Calculated properties

PET-MAD-S 1.6 (machine-learned potential) run on Zr3Si [Pm-3m] finished: mean atomic volume = 19.8 Å³/atom
DFT (LDA) run on PbSnTi4 [P-6m2] finished: heat of formation = -0.28 eV atom⁻¹
SevenNet-0 (machine-learned potential) run on GeIn2MgO8Sb2 [Cm] (remark: doubtful: it relaxed to a cell whose proportions differ from the given one's by over 8%) finished: bulk modulus B0 = 39 GPa
DFT (LDA) run on Ba2O6YZr [C2/m] (remark: doubtful: it includes the strain energy of another functional's geometry) finished: heat of formation = -3.36 eV atom⁻¹
HSE06+D3 run on C10H10O2S2 [C2/c], +1.5% biaxial strain in the (010) plane, other dimensions held finished: conduction-band effective mass = 2.56 m0
RS-DDH+SOC run on Al5GaN5As [P1] finished: calculated E_gap = 2.09 eV
CHGNet 0.3.0 (machine-learned potential) run on Ba2Hf3O9Sr [P4/mmm] finished: mean atomic volume = 14.7 Å³/atom
PET-OMAD-S (machine-learned potential) run on PdRu6 [R-3m] finished: Hill-averaged shear modulus GH = 162.2 GPa, aggregate Young's modulus Y (VRH) = 411.7 GPa, elastic modulus C11 = 557.8 GPa, elastic modulus C12 = 196.3 GPa, elastic modulus C13 = 155.7 GPa, elastic modulus C33 = 547.3 GPa
PET-OMat-S (machine-learned potential) run on CdMg3O6Pb [R3m] finished: lowest optical phonon frequency at Γ (imaginary shown as negative) = 44.61 1/cm
evGW0@r2SCAN run on Bi2Sb4SeTe8 [Cm], +2.4% biaxial strain in the (001) plane finished: calculated E_gap = 0.37 eV
DFT-PBEsol run on AgCuInNi [Pmm2], on the lattice of CuAuAgIn finished: R(589 nm) = 63.88 %, 589 nm extinction coefficient = 3.709, n(193 nm) = 0.919, 193 nm extinction coefficient = 1.707
DFT-r2SCAN run on In3S2SeTe [P-1], P-1 order with 80% unlike pairs finished: mean atomic volume = 25.3 Å³/atom
DFT-PBEsol run on Co4N [Pm-3m], +2% uniaxial strain along [001] finished: density of states within about 0.2 eV of the Fermi energy = 1.349 states/eV per atom, spin polarization near EF = -78.76 %, highest spin magnetic moment among all atomic sites = 1.905 μ_B, magneto-crystalline anisotropy energy per atom (positive values indicate an easy axis) = -0.012 meV atom⁻¹, K_MCA (> 0 for an easy axis) = -0.198 MJ/m³, mL (most magnetic element) = 0.064 μ_B [observed: Co4N (Pm-3m): ordered moment 1.75 μB (film, for Co, 17 K, polarised neutron reflectivity at 0.5 T)]
HISS run on C10H8Cl2F2N2Pt [P-1], at 0.5 GPa (remark: doubtful) finished: harmonic average of the effective mass of holes over crystal directions = 8.458 m0
PBEsol+U run on CdF6MnPb [P312] finished: total magnetic moment per atom = 0.56 Bohr magnetons per atom
PBEsol+DMFT run on CoPdPt [Imm2] finished: largest persistent d-electron local moment in the paramagnet = 1.615 μ_B, maximum short-time (τ = 0) d-shell moment = 1.916 μ_B, quasiparticle mass enhancement = 3.316
r2SCAN+D3(BJ) run on POCl3 [Pmn21] (remark: doubtful: two programs disagree under rev-vdW-DF2) finished: mean atomic volume = 27.6 Å³/atom
DFT-HSE06 run on CoNiZr [Cmcm] finished: bulk modulus B0 = 182 GPa
DFT-HSE06 run on F6GeLiRb [P312], +2% biaxial strain in the (11-20) plane finished: calculated minimum direct energy gap = 8.596 eV, median of the energy distribution of optical transitions = 18.42 eV, energy difference ΔE with respect to the unstrained lattice = 1.138 meV atom⁻¹, average in-plane normal stress (+ tensile, − compressive) = 0.942 GPa
GW (G0W0@r2SCAN) run on C16H11ClO [P1] finished: calculated minimum direct energy gap = 4.159 eV
DFT-r2SCAN run on IrLaO6Sb [P312], -3% biaxial strain in the (0001) plane finished: R(589 nm) = 14.70 %, n(589 nm) = 2.243, 589 nm extinction coefficient = 0.025, n(193 nm) = 2.576, 193 nm extinction coefficient = 1.198
DFT-HSE06 run on RbTl3I4 [Cmmm] finished: calculated E_gap = 3.15 eV
DFT-PBEsol run on BrCl4InK4 [Cm], -2.4% biaxial strain in the (001) plane finished: mean atomic volume = 30.3 Å³/atom
SevenNet-0 (machine-learned potential) run on HfN2SiV4 [P-6m2] (remark: doubtful: the cell is unstable against strain in DFT) finished: elastic modulus C44 = 40.68 GPa, Poisson's ratio (Voigt–Reuss–Hill average) = 0.394, longitudinal wave velocity of the polycrystalline aggregate = 5.653 km s⁻¹, transverse acoustic velocity vT in polycrystalline form = 2.361 km s⁻¹, Debye temperature from elastic constants = 343.0 K
HSE06@PBE run on PbI2, sheet, +0.5% biaxial strain in its plane finished: E_vac − E_CBM = 3.72 eV
DFT-r2SCAN run on As3GaIn5Sb3 [Pmm2] finished: a-axis lattice constant = 4.424 angstrom, b-axis length = 13.31 angstrom, length of lattice vector c = 6.264 angstrom, theoretical density = 5.554 g/cm³, mean nearest-neighbour distance = 2.652 angstrom, shortest bond length from Sb to its first coordination sphere = 2.646 angstrom
HSEsol run on AcBiCd2O6 [R3] finished: conduction-band effective mass = 0.28 m0
PET-OMat-S (machine-learned potential) run on BaPb2Te4Tl2 [C2/m] finished: Hill-averaged shear modulus GH = 6.97 GPa, aggregate Young's modulus Y (VRH) = 18.37 GPa, Poisson's ratio (Voigt–Reuss–Hill average) = 0.318, longitudinal wave velocity of the polycrystalline aggregate = 1.944 km s⁻¹, transverse acoustic velocity vT in polycrystalline form = 1.004 km s⁻¹, Debye temperature from elastic constants = 98.48 K
DFT (LDA) run on Ga4NP2As [P3m1], at 7.5 GPa finished: density of states within about 0.2 eV of the Fermi energy = 0.057 states/eV per atom
B3PW91 run on AgBi2FS3 [P21/m] finished: onset energy of strong light absorption (abs. coeff. 10/μm) = 2.705 eV, R(589 nm) = 34.94 %, n(589 nm) = 3.891, 589 nm extinction coefficient = 0.018, n(193 nm) = 1.745, 193 nm extinction coefficient = 2.455
MS-PBEl run on C2Cr3HfN2 [C2/m] finished: calculated E_gap = 0.00 eV
DFT-PBEsol run on Ge2Pd3Si2Zr [Pm] finished: bulk modulus B0 = 137 GPa